Computed values

According to PBE+D3(BJ), Nb2S3Te in Pmn2_1 has an a-axis length of 3.281 Å, a b-axis lattice constant of 5.897 Å and a c-axis length of 12.77 Å.
At the DFT (PBEsol) level, As15Te in C2/m (close pair) shows a shortest Te–Te distance of 2.983 Å.
At the DFT (PBEsol) level, the (10-10) surface of CoTe in P63/mmc (6.7 Å film) shows a DOS near E_F (about ±0.2 eV) of 0.915 states/eV per atom.
At the r2SCAN meta-GGA level, the (100) surface of La2Ni2Ga3Al in Cmmm (6.4 Å film) shows an E_vac − E_F of 3.71 eV.
According to HSE06@PBE, an ultrathin sheet of Ga3SeTe2 has a computed band gap of 2.16 eV.
According to DFT (PBE), the GeMoSi(110) surface in I4mm (11.6 Å film) has a γ_surf of 1.91 J/m^2.
At the EAM (force field) level, the Al4Cu3(100) surface in C2/m (8.8 Å film) shows a γ_surf of 1.22 J/m^2.
According to PET-OMAD-S (machine-learned potential), the C54 titanium disilicide(010) surface (8.2 Å film) has a γ_surf of 2.20 J/m^2.
According to DFT (PBEsol), Co2FePt in Pmmm has a net spin moment of 1.59 Bohr magnetons per atom.
At the MACE-MPA-0+D3(BJ) (machine-learned potential) level, an ultrathin sheet of ClINi in R3m (1 layer) shows a cleavage energy E_cl of 0.29 J/m^2.
At the DFT-LDA level, KCoO2 in Cmme shows a largest on-site spin moment of 2.200 Bohr magnetons.
At the r2SCAN meta-GGA level, neutral sodium on the silicon site (Na_Si) in NaSi2 in P4_132 (24-atom cell) shows an average outward displacement of the defect's nearest neighbors of 0.437 Å and a maximum atomic displacement in the host lattice of 0.667 Å.
At the rev-vdW-DF2 level, an antimony-for-tellurium substitution (Sb_Te) in IrTe2 (iridium ditelluride) in P-3m1 (1 in 18) shows a DOS near E_F (about ±0.4 eV) of 0.563 states/eV per atom.
At the r2SCAN meta-GGA level, a sulfur-for-nitrogen substitution (S_N) in rock-salt thorium mononitride (1 in 16) shows an a-axis length of 5.206 Å, a ⟨d_NN⟩ (dopant site, 6-fold coordination) of 2.739 Å and a relative change in volume per atom of 2.131 %.
At the r2SCAN meta-GGA level, the (010) surface of SiGe in Amm2 (9.9 Å film, hydrogen-capped) (remark: doubtful: it includes the strain energy of another functional's geometry) shows a surface energy γ relative to the bulk crystal and gas-phase H2 of 0.222 J/m^2.
At the DFT (PBE) level, SrPbO3 in Cmcm shows a heat of formation of -1.70 eV per atom. When SrPbO3 (Pnma) is measured, the formation enthalpy is -949.4 kJ/mol, or -1.968 eV/atom (powder, 298.15 K, isoperibol solution calorimetry in 6M HCl).